Computed values

r2SCAN gives Nb3B2 (P4/mbm) (-1.2% biaxial strain in the (001) plane) a near-Fermi-level density of states (DOS, window half-width ≈ 0.2 eV) of 0.251 states/eV per atom, an E_strain of 6.491 meV/atom and a direction-averaged in-plane stress σip (positive for tension) of -6.814 GPa. rVV10 gives NbMn2Fe (P4/mmm) a MAE density (easy axis if positive) of -1.284 MJ/m³, an element-resolved orbital moment for the most magnetic element of 0.054 μB, a Poisson's ratio νH in the Hill approximation of 0.336, a longitudinal sound velocity vl (polycrystalline) of 6.096 km/s, an isotropic aggregate VS of 3.028 km/s and a θD from elastic constants of 429.1 K. OFR2 gives Sr2Ni4Mg3Zn3 (#191) a near-Fermi-level density of states (DOS, window half-width ≈ 0.4 eV) of 0.512 states/eV per atom and a total energy with respect to the Cmmm-ordered phase of 6.356 meV/atom. HLE17 gives monoclinic zirconium oxide (shear strain of +2.25% between the [100] and [010] directions) a calculated smallest valence-to-conduction band gap at the same k-point of 4.078 eV. In experiments on unstrained ZrO2 (monoclinic, P21/c), the smallest direct gap is 5.3 eV (electron energy loss spectroscopy). r²SCAN+rVV10 predicts that InSnCrCl6 (P3) (+4.5% shear strain between [1-100] and [11-20]) has a calculated band-gap energy of 1.87 eV. PBEsol+D3 gives urea phase IV (CH4N2O) a lowest Γ-point phonon frequency excluding acoustic modes (imaginary reported as negative) of 85.28 cm-1. r2SCAN predicts that ZrIr2Si3 (I4/mmm) has a D_calc of 9.639 g/cm^3, a nearest-neighbor distance averaged over all atoms of 2.452 Å, an a-axis lattice constant of 3.997 Å, a lattice parameter c of 24.16 Å and an average Ir-site bond length (first coordination sphere) of 2.366 Å. HSE06 gives Mg4Zn3CdSe8 (C2) (+4.5% uniaxial strain along [001], other dimensions held) a nearest-neighbor distance averaged over all atoms of 2.537 Å, a shortest Se–neighbor distance in the first coordination shell of 2.487 Å and a d_max from Se to its first coordination shell of 2.679 Å.